r2SCAN+rVV10 gives B/Lu co-substituted AlN in the layered hexagonal phase, kept flat, with cation-site fractions of 8.33% and 8.33%, respectively (stress-free, Al₄₀B₄Lu₄N₄₈ SQS supercell, one configuration) (remark: not checked against measurements) a lattice constant a of 3.289 Å and a lattice constant c of 4.276 Å.
DFT (r2SCAN) gives zinc-blende-type AlN alloyed with Zn and Zr at cation fractions of 8.33% and 8.33%, respectively (stress-free, Al₄₀Zn₄Zr₄N₄₈ SQS supercell, one configuration) (remark: not checked against measurements) a lattice constant a of 4.440 Å.
hybrid DFT (HSE06) gives polar orthorhombic (Pca21) HfO2 with Fe on 12.5% of the cation sites and compensating vacancies on 3.12% of the O sites (stress-free, one quasi-random Hf28Fe4O62 cell) (remark: not checked against measurements) a lattice constant a of 5.245 Å, a lattice constant b of 5.019 Å and a lattice constant c of 5.063 Å.
DFT (LDA) predicts that rock salt Al0.75Sc0.25N with Mg on 12.5% of the cation sites and compensating vacancies on 4.17% of the N sites (stress-free, one quasi-random Al30Sc12Mg6N46 cell) (remark: not checked against measurements) has a lattice constant a of 4.179 Å.
Experimentally, SrPt3Al2 (P6/mmm) has a = 5.663, c = 3.894 Å (293 K, diffraction). RPBE gives the Sr-Pt-Al compound SrPt₃Al₂ in P6/mmm, no. 191 (remark: the lattice has imaginary phonons at 295 K in one or more functionals) a lattice constant a of 5.7738 Å and a lattice constant c of 3.9594 Å.
DFT (LDA) gives Sb-substituted GaN in the rocksalt structure (Sb cation-site fraction 4.17%) (stress-free, Ga₄₆Sb₂N₄₈ SQS supercell, one configuration) (remark: not checked against measurements; an electronic state is unsure) a lattice constant a of 4.222 Å.
DFT (r2SCAN) predicts that h-BN-like Al₀.₆₇Sc₀.₃₃N with 16.7% B substitution on the cation sublattice, layers constrained to be planar (on a wurtzite-phase (0001) template at -1% epitaxial strain, single quasirandom Al₂₄Sc₁₆B₈N₄₈ supercell) (remark: not checked against measurements) has a lattice constant a of 3.189 Å and a lattice constant c of 4.832 Å.
DFT (LDA) predicts that wurtzite GaN co-doped with Be (16.7% of cation sites) and Sn (16.7% of cation sites) (stress-free, Ga₃₂Be₈Sn₈N₄₈ SQS supercell, one configuration) (remark: not checked against measurements) has a lattice constant a of 3.150 Å and a lattice constant c of 5.121 Å.
hybrid DFT (HSE06) predicts that wurtzite AlN co-doped with Zn (12.5% of cation sites) and Mo (4.17% of cation sites) (stress-free, Al₄₀Zn₆Mo₂N₄₈ SQS supercell, one configuration) (remark: not checked against measurements) has a lattice constant a of 3.144 Å and a lattice constant c of 5.011 Å.
DFT (r2SCAN) gives polar orthorhombic HfO₂ (space group 29) with a cation-site Ce fraction of 12.5% ((111) film, 0% epitaxial strain, one Hf₂₈Ce₄O₆₄ SQS supercell) (remark: not checked against measurements) a lattice constant a of 5.285 Å, a lattice constant b of 5.089 Å and a lattice constant c of 5.126 Å.
As measured, Ta2C (P-3m1) has a = 3.091 Å (α, hexagonal). DFT (r2SCAN) gives alpha-Ta2C in P-3m1 a lattice constant a of 3.110 Å and a lattice constant c of 4.942 Å.
DFT (PBEsol) gives wurtzite ZnO with Mg on 50% of the cation sites ((0001) film at +1% biaxial strain, one quasi-random Zn24Mg24O48 cell) (remark: not checked against measurements) a lattice constant a of 3.287 Å and a lattice constant c of 5.093 Å.
DFT (r2SCAN) predicts that the lutetium ruthenium boride LuRuB₄ in Pbam, no. 55 (c < a < b setting) has a lattice constant a of 5.894 Å, a lattice constant b of 11.392 Å and a lattice constant c of 3.500 Å.
hybrid DFT (HSE06) gives polar orthorhombic (Pca21) ZrO2 with N on 3.12% of the anion sites and F on 3.12% of the anion sites (Zr₃₂O₆₀N₂F₂ supercell, cell shape and volume relaxed to zero stress) (remark: not checked against measurements) a lattice constant a of 5.270 Å, a lattice constant b of 5.065 Å and a lattice constant c of 5.098 Å.
DFT (LDA) predicts that layered hexagonal (held flat) GaN with Ca on 33.3% of the cation sites and Ta on 16.7% of the cation sites (stress-free, one quasi-random Ga24Ca16Ta8N48 cell) (remark: not checked against measurements) has a lattice constant a of 3.642 Å and a lattice constant c of 4.449 Å.
hybrid DFT (HSE06) gives Zr-doped polar orthorhombic (Pca2_1) HfO₂ with Zr on 75% of cation sites, the dopants filling adjacent cation planes normal to the polar phase's c axis in turn (Zr₂₄Hf₈O₆₄ supercell, cell shape and volume relaxed to zero stress) a lattice constant a of 5.262 Å, a lattice constant b of 5.051 Å and a lattice constant c of 5.078 Å.
DFT (r2SCAN) predicts that wurtzite AlN with In on 33.3% of the cation sites ((0001) film at -3% biaxial strain, one quasi-random Al32In16N48 cell) (remark: not checked against measurements) has a lattice constant a of 3.150 Å and a lattice constant c of 5.328 Å.
r2SCAN+rVV10 gives Sm-doped polar orthorhombic ZrO₂ (Pca2₁) with Sm on 12.5% of cation sites and charge-compensating vacancies on 3.12% of O sites (stress-free, Zr₂₈Sm₄O₆₂ SQS supercell, one configuration) (remark: not checked against measurements; a more distorted form of the stress-free polar phase is lower) a lattice constant a of 5.299 Å, a lattice constant b of 5.117 Å and a lattice constant c of 5.177 Å.
Experiment gives LaI2 (I4/mmm) a = 3.922, c = 13.97 Å (MoSi2 type). DFT (r2SCAN) gives the lanthanum iodide LaI₂ in I4/mmm, no. 139 (remark: without dispersion, so weakly bound layers or chains may lie too far apart) a lattice constant a of 3.959 Å and a lattice constant c of 14.639 Å.
As measured, MgIn (P4/mmm) has a = 3.25, c = 4.39 Å (NaBi type). DFT (r2SCAN) predicts that MgIn in P4/mmm has a lattice constant a of 3.220 Å and a lattice constant c of 4.376 Å.
DFT (r2SCAN) predicts that HfO₂:(Y,F) in the polar Pca2₁ phase, 6.25% cation-site Y and 3.12% anion-site F (stress-free, Hf₃₀Y₂O₆₂F₂ SQS supercell, one configuration) (remark: not checked against measurements) has a lattice constant a of 5.266 Å, a lattice constant b of 5.049 Å and a lattice constant c of 5.086 Å.
r2SCAN+rVV10 gives CaZrO₃ with the perovskite structure (coherently strained (111) film, biaxial ε∥ = 0%, P21/c symmetry, referred to pseudocubic axes with c ≥ b ≥ a) (remark: not checked against measurements) a lattice constant a of 3.979 Å, a lattice constant b of 4.024 Å, a lattice constant c of 4.024 Å, a volume per formula unit of 64.43 Å³, a mean bond angle at the anions that join octahedra of 145.3 degrees and a largest deviation of a cell angle from 90° of 0.7 degrees.
DFT (PBEsol) gives rutile TiO2 ((110) film strained 25% of the way to the lattice of MoO2, space group Imma, the ideal rutile cell's axes a ≤ b) (remark: not checked against measurements) a lattice constant a of 4.632 Å, a lattice constant b of 4.632 Å, a lattice constant c of 2.898 Å, a volume per formula unit of 31.08 Å³ and a largest deviation of a cell angle from 90° of 0.6 degrees.
DFT (LDA) gives wurtzite Al0.67Sc0.33N with Ge on 12.5% of the cation sites and compensating vacancies on 4.17% of the cation sites (stress-free, one quasi-random Al24Sc16Ge6N48 cell) (remark: not checked against measurements) a lattice constant a of 3.252 Å and a lattice constant c of 4.955 Å.